Calculated properties

Formula	Symmetry	Case	Theory	Remark	Result	experimental value
ErSCl	Pmmn, No. 59	2D sheet, 2 layers	r2SCAN+D3(BJ)	-	largest local magnetic moment (spin contribution) 2.898 Bohr magnetons	-
ThLi₂Rb₂O₄	C2/m, No. 12	tantalum substituting for thorium, 25% Ta	DSH	-	largest local magnetic moment (spin contribution) 0.313 Bohr magnetons	-
AmI₂	P2₁/c, No. 14	-	r2SCAN+SOC	-	largest local magnetic moment (spin contribution) 6.751 Bohr magnetons; maximum absolute local orbital moment 0.028 Bohr magnetons	-
Ba3VO5	I4/mcm	-	r2SCAN+D3(BJ)-ATM	-	largest local magnetic moment (spin contribution) 0.757 Bohr magnetons	-
Ni₅CoRh₄(110) surface	C2/m, No. 12	10.5 Å film	HSE06	-	largest local magnetic moment (spin contribution) 2.343 Bohr magnetons	-
MnCuCs₂Cl₆(100) surface	I4/mmm, No. 139	7.2 Å film	HSE06	-	largest local magnetic moment (spin contribution) 4.072 Bohr magnetons	-
FeLaO₃	Imma, No. 74	-	HSE12s	-	largest local magnetic moment (spin contribution) 4.294 Bohr magnetons	FeLaO3 (Pnma): ordered moment 4 μB (for Fe, 290 K, neutron powder diffraction)
RuRbCsCl₄Br₂	I-4m2, No. 119	-	r2SCAN	-	largest local magnetic moment (spin contribution) 1.435 Bohr magnetons; formation energy referenced to the I4/mmm phases of Rb₂RuCl₄Br₂ and Cs₂RuCl₄Br₂ 2.844 meV/atom	-
OsTl₂NiO₆	Fm-3m, No. 225	chromium substituting for nickel, 1 in 4	r2SCAN	not the ground state	largest local magnetic moment (spin contribution) 2.490 Bohr magnetons	-
Cs₄HF₃	Pm-3m, No. 221	oxygen substituting for fluorine, 1 in 12	r2SCAN	doubtful	largest local magnetic moment (spin contribution) 0.954 Bohr magnetons	-
NpI₃	Cmcm, No. 63	2D sheet, 1 layer	HSE06+D3(BJ)	-	largest local magnetic moment (spin contribution) 3.877 Bohr magnetons	-
FeMnSi	P3m1, No. 156	-	r2SCAN	not the ground state; doubtful	largest local magnetic moment (spin contribution) 2.725 Bohr magnetons	-
ordered W₀.₄Mo₀.₆S₀.₄Se₁.₆	-	aluminum substituting for molybdenum (site 3 of 3) in a sheet, 1 in 6	PBEsol	-	largest local magnetic moment (spin contribution) 0.361 Bohr magnetons	-
MnFrSb	P4/nmm, No. 129	-	r2SCAN+rVV10	-	largest local magnetic moment (spin contribution) 4.396 Bohr magnetons	-
NaYPO4F	C2/m	Hf substituting for Y, 1 in 4	AM05	doubtful: differences from other cells or methods may come from unequal k-meshes, smearings or other settings	largest local magnetic moment (spin contribution) 0.699 Bohr magnetons	-
ReIn₆O₁₂	R-3, No. 148	-	r2SCAN	-	largest local magnetic moment (spin contribution) 0.524 Bohr magnetons	-
PdMn₇N₂	P4/mmm, No. 123	chlorine substituting for nitrogen, 1 in 8	HSE06	-	largest local magnetic moment (spin contribution) 4.158 Bohr magnetons	-
AgNiF₂(11-20) surface	R-3m, No. 166	8.7 Å film	HSE06	-	largest local magnetic moment (spin contribution) 1.786 Bohr magnetons	-
CrPS₄	C2/m, No. 12	-	vdW-DF-C09	-	largest local magnetic moment (spin contribution) 2.943 Bohr magnetons	ordered moment 2.8 μB (for Cr, 3 K, neutron powder diffraction)
NiTe₂V₂O₁₀	P-1, No. 2	-	PBEsol	-	largest local magnetic moment (spin contribution) 1.451 Bohr magnetons	-
NiRb₃O₂	-	(100)-oriented slab, about 9 Å thick, with Cs for the outermost Rb	optB88-vdW	-	largest local magnetic moment (spin contribution) 0.796 Bohr magnetons	-
CuRuBr6	C2/m	-	HSE06+D3(BJ)	-	largest local magnetic moment (spin contribution) 1.433 Bohr magnetons	-
ScSbNi₂O₆	R3, No. 146	vanadium substituting for nickel (site 2 of 2), 1 in 8	r2SCAN	doubtful: two programs disagree under PBEsol	largest local magnetic moment (spin contribution) 2.408 Bohr magnetons	-
NaMnCl3	R-3	-	DD-RSH-CAM	-	largest local magnetic moment (spin contribution) 4.689 Bohr magnetons	-
BiCu₂AgF₈	I-4, No. 82	-	PBEsol	-	largest local magnetic moment (spin contribution) 0.662 Bohr magnetons	-
hexagonal U₃O₈	-	-	r2SCAN	-	largest local magnetic moment (spin contribution) 0.744 Bohr magnetons	-
In2V2O7	C2/m	(110) surface, 5.1 Å film	vdW-DF-cx	-	largest local magnetic moment (spin contribution) 0.000 Bohr magnetons	-
GdS2	P21/c	(001) surface, 3.9 Å film	PBEsol+SOC	-	largest local magnetic moment (spin contribution) 6.732 Bohr magnetons; maximum absolute local orbital moment 0.029 Bohr magnetons	-
Co₃B₂O₆	Pnnm, No. 58	-	r2SCAN+rVV10	not the ground state	largest local magnetic moment (spin contribution) 2.665 Bohr magnetons	-
pyrochlore Nb₂Ca₂O₇	-	chromium substituting for niobium, 1 in 8	r2SCAN	doubtful	largest local magnetic moment (spin contribution) 1.376 Bohr magnetons	-
BiFe₂Sb₃F₁₆	Cm, No. 8	-	r2SCAN	-	largest local magnetic moment (spin contribution) 3.579 Bohr magnetons; formation energy referenced to the C2/m phases of FeBi₂F₈ and FeSb₂F₈ 9.330 meV/atom	-
Zn₄K₂SrRb₅Ge₄	Cm, No. 8	far pair	MS0	-	largest local magnetic moment (spin contribution) 0.000 Bohr magnetons	-